## Co$_{2}$FeVO$_{6}$ (space group P-1)
PBE+U results
unit-cell parameter a: 5.188 Å
b: 5.203 Å
lattice parameter c: 7.431 Å

## PtNiGe$_{2}$ (space group Pmc2$_{1}$), -2% [001] uniaxial strain
PBEsol results
unit-cell parameter a: 3.596 Å
b: 6.009 Å
lattice parameter c: 5.398 Å
mass density: 11.36 g/cm^3
average nearest-neighbour interatomic distance: 2.390 Å
minimum first-shell distance around Ge: 2.370 Å

## trigonal Se
PBE+D3(BJ) results
unit-cell parameter a: 4.060 Å
lattice parameter c: 5.136 Å
mass density: 5.367 g/cm^3
average nearest-neighbour interatomic distance: 2.445 Å
minimum first-shell distance around Se: 2.445 Å
distance from Se to its farthest first-shell neighbor: 2.445 Å
observed: a = 4.36 Å (hexagonal, 298 K), density 4.79 g/cm³ (metallic, 298 K)

## Sc2InN3 (space group P-3m1), +3% biaxial strain in the (0001) plane
LDA results
unit-cell parameter a: 3.287 Å
lattice parameter c: 7.568 Å
mass density: 5.786 g/cm^3
average nearest-neighbour interatomic distance: 2.260 Å
minimum first-shell distance around N: 2.242 Å
distance from N to its farthest first-shell neighbor: 2.320 Å

## SiZr2GeO8 (space group Pmm2)
PBE+D3(BJ) results
unit-cell parameter a: 3.197 Å
b: 3.590 Å
lattice parameter c: 11.11 Å
mass density: 5.356 g/cm^3
average nearest-neighbour interatomic distance: 1.913 Å
minimum first-shell distance around Zr: 1.955 Å

## NaV$_{2}$O$_{5}$ (space group Pmmn)
r2SCAN results
unit-cell parameter a: 3.588 Å
b: 11.27 Å
lattice parameter c: 4.819 Å
mass density: 3.493 g/cm^3
average nearest-neighbour interatomic distance: 1.813 Å
observed: a = 11.316, b = 3.611, c = 4.797 Å (alpha' high-temperature orthorhombic, 300 K, X-ray diffraction, on the paper's own axes); NaV2O5 (α', Pmn21): density 3.42 g/cm³ (directly measured density)

## MgCdSn$_{2}$O$_{6}$ (space group Pmn2$_{1}$), (001) in-plane biaxial strain of -1.5%
PBEsol results
unit-cell parameter a: 7.713 Å
b: 5.442 Å
lattice parameter c: 5.445 Å
mass density: 6.831 g/cm^3
average nearest-neighbour interatomic distance: 2.071 Å
minimum first-shell distance around O: 2.044 Å

## Ag$_{2}$ZnC$_{4}$N$_{4}$S$_{4}$ (space group C2/c), +0.75% [100] uniaxial strain
PBEsol results
unit-cell parameter a: 19.62 Å
b: 7.742 Å
lattice parameter c: 7.961 Å
mass density: 2.832 g/cm^3
average nearest-neighbour interatomic distance: 1.527 Å
minimum first-shell distance around C: 1.176 Å

## La$_{4}$Fe$_{3}$Si$_{5}$ (space group Amm2)
PBE results
unit-cell parameter a: 17.41 Å
b: 4.085 Å
lattice parameter c: 7.057 Å

## In2TaVO8 (space group Amm2), -2.4% uniaxial strain along [010]
PBEsol results
unit-cell parameter a: 6.718 Å
b: 5.760 Å
lattice parameter c: 8.783 Å
mass density: 5.761 g/cm^3
average nearest-neighbour interatomic distance: 1.830 Å
minimum first-shell distance around Ta: 1.811 Å

## Cd3ZnSSe3 (space group Pm), +2.4% biaxial strain in the (001) plane
PBE results
unit-cell parameter a: 7.137 Å
b: 4.352 Å
lattice parameter c: 7.188 Å
mass density: 4.996 g/cm^3
average nearest-neighbour interatomic distance: 2.552 Å
minimum first-shell distance around Zn: 2.377 Å

## MgZn2O3 (space group Cm)
PBEsol results
unit-cell parameter a: 5.590 Å
b: 9.680 Å
lattice parameter c: 5.575 Å
mass density: 4.744 g/cm^3
average nearest-neighbour interatomic distance: 1.969 Å
β angle of the conventional unit cell: 109.5 °

## MgZnO$_{2}$ (space group R3m)
PBEsol results
unit-cell parameter a: 3.231 Å
lattice parameter c: 31.52 Å
mass density: 4.253 g/cm^3
average nearest-neighbour interatomic distance: 1.972 Å
minimum first-shell distance around Zn: 1.972 Å
distance from Zn to its farthest first-shell neighbor: 1.982 Å

## Sn$_{2}$GeSi$_{3}$N$_{8}$ (space group Pm), +1.2% [001] uniaxial strain
r2SCAN results
unit-cell parameter a: 7.872 Å
b: 3.095 Å
lattice parameter c: 8.052 Å
mass density: 4.819 g/cm^3
average nearest-neighbour interatomic distance: 1.811 Å
minimum first-shell distance around N: 1.736 Å

## rock-salt AgF
PBEsol results
unit-cell parameter a: 4.880 Å
mass density: 7.253 g/cm^3
average nearest-neighbour interatomic distance: 2.440 Å
minimum first-shell distance around F: 2.440 Å
distance from F to its farthest first-shell neighbor: 2.440 Å
observed: a = 4.92 Å (rocksalt, 298 K), density 7.076 g/cm³ (rock salt (B1))

## Sc$_{4}$In$_{3}$YN$_{8}$ (space group Pm), (001) in-plane biaxial strain of -1.6%
r2SCAN results
unit-cell parameter a: 5.583 Å
b: 3.226 Å
lattice parameter c: 10.85 Å
mass density: 6.252 g/cm^3
average nearest-neighbour interatomic distance: 2.262 Å
minimum first-shell distance around In: 2.265 Å

## GeSiO4 (space group P21/c)
PBEsol results
unit-cell parameter a: 4.588 Å
b: 4.571 Å
lattice parameter c: 4.590 Å
mass density: 5.686 g/cm^3
average nearest-neighbour interatomic distance: 1.816 Å
β angle of the conventional unit cell: 92.11 °

## SiC (space group P-6m2)
rev-vdW-DF2 results
unit-cell parameter a: 3.097 Å
lattice parameter c: 6.644 Å
mass density: 2.413 g/cm^3
average nearest-neighbour interatomic distance: 1.788 Å
observed: SiC (4-layer polytype, P63mc): density 3.2 g/cm³ (ceramic, sintered, mixed 4H/6H, powder with 1.69 wt% O)

## HfZrTiSiO$_{8}$ (space group P2), (100) in-plane biaxial strain of +2%
r2SCAN results
unit-cell parameter a: 5.300 Å
b: 5.525 Å
lattice parameter c: 5.680 Å
mass density: 5.406 g/cm^3
average nearest-neighbour interatomic distance: 1.889 Å
minimum first-shell distance around O: 1.802 Å

## CoAl (space group R-3m), -1% biaxial strain in the (0001) plane
PBEsol results
unit-cell parameter a: 2.655 Å
lattice parameter c: 11.56 Å
mass density: 6.061 g/cm^3
average nearest-neighbour interatomic distance: 2.463 Å
minimum first-shell distance around Al: 2.463 Å
distance from Al to its farthest first-shell neighbor: 2.655 Å
observed: unstrained CoAl (B2, Pm-3m): density 6.14 g/cm³ (from lattice parameters)

## CsPbClI$_{2}$ (space group P4/mmm)
PBE results
unit-cell parameter a: 6.451 Å
lattice parameter c: 5.686 Å
mass density: 4.417 g/cm^3
average nearest-neighbour interatomic distance: 3.287 Å

## ZrTi3O8 (space group Cm), +1% uniaxial strain along [100]
PBEsol results
unit-cell parameter a: 10.67 Å
b: 3.828 Å
lattice parameter c: 7.631 Å
mass density: 4.145 g/cm^3
average nearest-neighbour interatomic distance: 1.932 Å
minimum first-shell distance around O: 1.891 Å

## NbSiC2 (space group Pm)
r2SCAN results
unit-cell parameter a: 5.932 Å
b: 3.208 Å
lattice parameter c: 12.62 Å
mass density: 5.014 g/cm^3
average nearest-neighbour interatomic distance: 1.929 Å
β angle of the conventional unit cell: 91.82 °

## BiNbSe$_{4}$ (space group P2/m)
PBE+D3(BJ) results
unit-cell parameter a: 5.759 Å
b: 3.722 Å
lattice parameter c: 6.952 Å
mass density: 6.889 g/cm^3
average nearest-neighbour interatomic distance: 2.643 Å
β angle of the conventional unit cell: 92.38 °

## VHf$_{2}$NbC$_{4}$ (space group Pmmm), (001) in-plane biaxial strain of -3%
r2SCAN results
unit-cell parameter a: 3.086 Å
b: 4.345 Å
lattice parameter c: 6.461 Å
mass density: 10.52 g/cm^3
average nearest-neighbour interatomic distance: 2.172 Å
minimum first-shell distance around V: 2.172 Å

## Ti$_{2}$NbCN$_{2}$ (space group Amm2), (100) in-plane biaxial strain of +1%
r2SCAN results
unit-cell parameter a: 4.317 Å
b: 4.373 Å
lattice parameter c: 13.11 Å
mass density: 6.136 g/cm^3
average nearest-neighbour interatomic distance: 2.150 Å
minimum first-shell distance around C: 2.150 Å

## In$_{3}$Se$_{2}$S (space group Cm)
PBE+D3(BJ) results
unit-cell parameter a: 16.63 Å
b: 3.986 Å
lattice parameter c: 12.39 Å
mass density: 5.225 g/cm^3
average nearest-neighbour interatomic distance: 2.599 Å
β angle of the conventional unit cell: 124.2 °

## CdZnVO$_{4}$ (space group P4$_{3}$22)
PBE+U results
unit-cell parameter a: 6.276 Å
lattice parameter c: 8.629 Å

## In5AlAs6 (space group P3m1), -1.5% biaxial strain in the (0001) plane
LDA results
unit-cell parameter a: 4.160 Å
lattice parameter c: 20.90 Å
mass density: 5.571 g/cm^3
average nearest-neighbour interatomic distance: 2.550 Å
minimum first-shell distance around In: 2.579 Å
distance from In to its farthest first-shell neighbor: 2.620 Å

## Hf$_{2}$Zr$_{2}$CN$_{3}$ (space group Imm2)
PBEsol results
unit-cell parameter a: 4.548 Å
b: 4.550 Å
lattice parameter c: 9.125 Å
mass density: 10.44 g/cm^3
average nearest-neighbour interatomic distance: 2.251 Å
minimum first-shell distance around C: 2.223 Å

## Ni4SiGe3 (space group Pm), -2% biaxial strain in the (001) plane
r2SCAN results
unit-cell parameter a: 5.178 Å
b: 3.332 Å
lattice parameter c: 5.891 Å
mass density: 7.856 g/cm^3
average nearest-neighbour interatomic distance: 2.300 Å
minimum first-shell distance around Ni: 2.250 Å

## C14 Laves phase NbFe2 (space group P63/mmc), -1% biaxial strain in the (0001) plane
PBE results
unit-cell parameter a: 4.746 Å
lattice parameter c: 7.895 Å
mass density: 8.823 g/cm^3
average nearest-neighbour interatomic distance: 2.507 Å
minimum first-shell distance around Nb: 2.787 Å
distance from Nb to its farthest first-shell neighbor: 2.931 Å
observed: unstrained NbFe2 (hexagonal, P63/mmc): a = 4.834, c = 7.88 Å